DFT results

## Ta3AlC2 MAX phase, Si substitutional on C (Si_{C}), 1 in every 16 substituted
HSE06 results
electronic DOS in a window of about ±0.4 eV centered on the Fermi energy: 0.148 states/eV per atom

## Cr4GeC2As (No. 187)
r2SCAN results
electronic DOS in a window of about ±0.4 eV centered on the Fermi energy: 0.637 states/eV per atom
spin polarization ratio near the Fermi energy: 30.94 %
maximum atom-resolved spin moment: 2.282 μ_B

## ordered Mg0.5Zn2.5Au (No. 12)
HSE06 results
electronic DOS in a window of about ±0.4 eV centered on the Fermi energy: 0.242 states/eV per atom

## intermetallic CuAl5 (No. 164), neutral O interstitial (O_{i}), 24 atoms/cell
SCAN results
electronic DOS in a window of about ±0.4 eV centered on the Fermi energy: 0.325 states/eV per atom

## intermetallic NbRhCu4 (No. 216), Hf substitutional on Nb (Hf_{Nb}), 1 in every 4 substituted
r2SCAN results
electronic DOS in a window of about ±0.4 eV centered on the Fermi energy: 0.427 states/eV per atom

## vanadium boride V3B2 (No. 127)
HSE06 results
electronic DOS in a window of about ±0.4 eV centered on the Fermi energy: 0.259 states/eV per atom

## B20 NiSi (P213), Sn substituting for Si, 25% Sn
LDA results
electronic DOS in a window of about ±0.4 eV centered on the Fermi energy: 0.409 states/eV per atom

## titanium niobium carbide TiNbC (No. 160), neutral Ti interstitial (Ti_{i}), 24 atoms/cell
vdW-DF-C09 results
electronic DOS in a window of about ±0.4 eV centered on the Fermi energy: 0.629 states/eV per atom

## Ir3Co (P-6m2)
r2SCAN results
electronic DOS in a window of about ±0.4 eV centered on the Fermi energy: 0.969 states/eV per atom
spin polarization ratio near the Fermi energy: 1.94 %
maximum atom-resolved spin moment: 2.099 μ_B

## Hf3ZrTi4Ge4 (Amm2)
r2SCAN results
electronic DOS in a window of about ±0.4 eV centered on the Fermi energy: 0.861 states/eV per atom
alloy formation enthalpy from the I4/mmm parent compounds HfTiGe and ZrTiGe: 0.906 meV per atom

## calcium yttrium selenide CaYSe2 (No. 123), Na substitutional on Ca (Na_{Ca}), 1 in every 8 substituted
HSE12s results
electronic DOS in a window of about ±0.4 eV centered on the Fermi energy: 0.244 states/eV per atom

## AuInBi (C2/m), As substituting for Bi, 1 in 8
HSE06 results
electronic DOS in a window of about ±0.4 eV centered on the Fermi energy: 0.324 states/eV per atom

## molybdenum chromium carbide MoCrC2 (No. 164), neutral C on the Cr site (C_{Cr}) (site 2 of 2), 32 atoms/cell
PBEsol results
electronic DOS in a window of about ±0.4 eV centered on the Fermi energy: 0.472 states/eV per atom

## ordered NbW0.5Mo0.5Se4 (No. 156)
r2SCAN+rVV10 results
electronic DOS in a window of about ±0.4 eV centered on the Fermi energy: 0.377 states/eV per atom

## USbTe (No. 129)
LDA results
electronic DOS in a window of about ±0.4 eV centered on the Fermi energy: 2.325 states/eV per atom
spin polarization ratio near the Fermi energy: 84.00 %
maximum atom-resolved spin moment: 2.319 μ_B
experiment: ordered moment = 1.93 μB (tetragonal P4/nmm, single crystal, for U, magnetization)

## vanadium molybdenum oxide V2MoO6 (No. 136)
PBEsol+U results
electronic DOS in a window of about ±0.4 eV centered on the Fermi energy: 0.608 states/eV per atom

## Zr2TaMoC4 (P1), Ti substituting for Ta, 1 in 4
r2SCAN+SOC results
remark: doubtful: the cells may differ in a second way, such as a distortion that only some of them made, so their differences needn't come from the stated change
electronic DOS in a window of about ±0.4 eV centered on the Fermi energy: 0.320 states/eV per atom

## IrPdCuGa (F-43m), Sn substituting for Ga, 1 in 8
OFR2 results
electronic DOS in a window of about ±0.4 eV centered on the Fermi energy: 0.384 states/eV per atom

## titanium copper antimonide TiCuSb (No. 139)
r2SCAN+SOC results
electronic DOS in a window of about ±0.4 eV centered on the Fermi energy: 0.600 states/eV per atom

## LaRh6Si3Sb (No. 187)
HSE06 results
electronic DOS in a window of about ±0.4 eV centered on the Fermi energy: 0.297 states/eV per atom

## hafnium titanium niobium nitride Hf5TiNbN7 (No. 160), Sn substitutional on Hf (Sn_{Hf}) (site 4 of 5), 20% Sn doping
r2SCAN+SOC results
electronic DOS in a window of about ±0.4 eV centered on the Fermi energy: 0.249 states/eV per atom

## TaSn2SSe5 (No. 8)
r2SCAN+rVV10 results
electronic DOS in a window of about ±0.4 eV centered on the Fermi energy: 0.214 states/eV per atom

## intermetallic Co3Pt2Pd2Ni (No. 115)
r2SCAN results
electronic DOS in a window of about ±0.4 eV centered on the Fermi energy: 0.874 states/eV per atom
spin polarization ratio near the Fermi energy: -67.89 %
maximum atom-resolved spin moment: 2.229 μ_B

## Au4Cu (I4/mmm)
vdW-DF3-opt1 results
remark: doubtful
electronic DOS in a window of about ±0.4 eV centered on the Fermi energy: 0.265 states/eV per atom

## KV3Sb5 (P6/mmm)
r2SCAN+SOC results
electronic DOS in a window of about ±0.4 eV centered on the Fermi energy: 0.569 states/eV per atom

## hafnium nickel antimonide HfNi6Sb (No. 123), Zr substitutional on Hf (Zr_{Hf}), 1 in every 4 substituted
r2SCAN+rVV10+SOC results
electronic DOS in a window of about ±0.4 eV centered on the Fermi energy: 0.535 states/eV per atom

## Hf3ZrCN3 (No. 221)
PBEsol results
electronic DOS in a window of about ±0.4 eV centered on the Fermi energy: 0.281 states/eV per atom

## L21 MnFe2Al, Co substitutional on Mn (Co_{Mn}), 1 in every 8 substituted
HSEsol results
remark: not the ground state
electronic DOS in a window of about ±0.4 eV centered on the Fermi energy: 0.501 states/eV per atom
spin polarization ratio near the Fermi energy: -46.57 %
total spin magnetic moment of the cell: 63.91 μ_B
maximum atom-resolved spin moment: 2.924 μ_B

## intermetallic CuRh2Sn2 (No. 51), neutral Sn interstitial (Sn_{i}), 30 atoms/cell
r2SCAN results
electronic DOS in a window of about ±0.4 eV centered on the Fermi energy: 0.418 states/eV per atom

## intermetallic TaFePt2 (No. 139), neutral Ta-site vacancy (V_{Ta}), 36 atoms/cell
r2SCAN results
electronic DOS in a window of about ±0.4 eV centered on the Fermi energy: 0.472 states/eV per atom
spin polarization ratio near the Fermi energy: -34.49 %
total spin magnetic moment of the cell: 24.96 μ_B
maximum atom-resolved spin moment: 3.106 μ_B

## intermetallic AuCu (No. 164), Co substitutional on Cu (Co_{Cu}), 1 in every 18 substituted
r2SCAN+rVV10 results
electronic DOS in a window of about ±0.4 eV centered on the Fermi energy: 0.314 states/eV per atom
spin polarization ratio near the Fermi energy: -4.01 %
maximum atom-resolved spin moment: 1.950 μ_B

## lanthanum tantalum oxide LaTa4O12 (No. 229), Nb substitutional on Ta (Nb_{Ta}), 1 in every 8 substituted
MS-B86bl results
electronic DOS in a window of about ±0.4 eV centered on the Fermi energy: 0.381 states/eV per atom